Simulation summary

ScGa₂AlN₄ (scandium gallium aluminum nitride) (space group Amm2, #38), point defect v_Al⁰, 32 atoms/cell / r2SCAN+D3(BJ)-ATM / calculated maximum gap around the Fermi energy 1.274 eV / calculated ε(lowest unoccupied) − ε(highest occupied) 0.100 eV
ScInN₂ (scandium indium nitride) (space group Pmc2₁, #26), point defect Scᵢ⁰, 32 atoms/cell / TM (remark: doubtful) / calculated maximum gap around the Fermi energy 0.857 eV
MgB₇ (magnesium boride) (space group C2/m, #12), point defect Lu_Mg (2-fold site), substituted fraction x = 1/8 / DFT (r2SCAN) / calculated maximum gap around the Fermi energy 1.319 eV / calculated ε(lowest unoccupied) − ε(highest occupied) 0.000 eV; vs observed: undoped MgB7 (Imma): band gap = 1.9 eV (single crystal, UV-vis spectroscopy)
SiS₂ (space group P2₁/c, #14), point defect Pb_Si, substituted fraction x = 1/12 / HSE06+D3(BJ) / calculated maximum gap around the Fermi energy 2.726 eV / calculated ε(lowest unoccupied) − ε(highest occupied) 2.726 eV
Ba₂MgB₂O₆ (space group R3̄m, #166), point defect Cl_O, substituted fraction x = 1/24 / hybrid DFT (HSE06) / calculated maximum gap around the Fermi energy 3.026 eV / calculated ε(lowest unoccupied) − ε(highest occupied) 2.610 eV / cell spin magnetic moment 1 μ_B / highest spin moment of any atom 0.142 μ_B
WMo₃Se₇Te (space group Pm, #6) / DFT-PBEsol / calculated maximum gap around the Fermi energy 0.762 eV / calculated ε(lowest unoccupied) − ε(highest occupied) 0.762 eV
Sc₄InAl₂N₇ (scandium indium aluminum nitride) (space group Cm, #8) / hybrid DFT (HSE06) / calculated maximum gap around the Fermi energy 2.050 eV / calculated ε(lowest unoccupied) − ε(highest occupied) 2.050 eV
Ga₂Al₂BAs₅ (space group R3m, #160), point defect Sn_Al (site 2 of 2), substituted fraction x = 1/8 / hybrid DFT (HSE06) / calculated maximum gap around the Fermi energy 0.831 eV / calculated ε(lowest unoccupied) − ε(highest occupied) 0.000 eV
K2PtCl6-type Rb₂ZrCl₆ / hybrid DFT (HSE06) / calculated maximum gap around the Fermi energy 4.903 eV / calculated ε(lowest unoccupied) − ε(highest occupied) 4.903 eV
NaAg₂AlF₆ (sodium silver aluminum fluoride) (space group R3̄, #148), point defect Liᵢ⁰, 30 atoms/cell / hybrid DFT (HSE06) (remark: doubtful) / calculated maximum gap around the Fermi energy 3.635 eV
NaLi₂BiBr₆ (sodium lithium bismuth bromide) (space group R3, #146), point defect v_Br⁰ (site 2 of 2), 40 atoms/cell / LAK / calculated maximum gap around the Fermi energy 1.759 eV / calculated ε(lowest unoccupied) − ε(highest occupied) 1.589 eV
Sr₃ScCrO₆ (strontium scandium chromium oxide) (space group R3̄c, #167) / HISS (remark: not the ground state) / calculated maximum gap around the Fermi energy 5.208 eV / calculated ε(lowest unoccupied) − ε(highest occupied) 5.208 eV / highest spin moment of any atom 2.590 μ_B
Mg₁₁ScB₄N₁₂ (space group Cmmm, #65), intermediate pair / r2SCAN+rVV10 / calculated maximum gap around the Fermi energy 0.721 eV / calculated ε(lowest unoccupied) − ε(highest occupied) 0.000 eV
Mg₂GeSiO₆ (space group P2₁/c, #14) / DD-RSH-CAM / calculated maximum gap around the Fermi energy 8.109 eV / calculated ε(lowest unoccupied) − ε(highest occupied) 8.109 eV
LiYW₂O₈ (lithium yttrium tungsten oxide) (space group P2/c, #13) / optB88-vdW / calculated maximum gap around the Fermi energy 3.724 eV / calculated ε(lowest unoccupied) − ε(highest occupied) 3.724 eV
In₂Ga₃As₃Sb₂ (space group Cm, #8), point defect Te_As (site 1 of 3), substituted fraction x = 1/9 / hybrid DFT (HSE06) / calculated maximum gap around the Fermi energy 0.211 eV / calculated ε(lowest unoccupied) − ε(highest occupied) 0.000 eV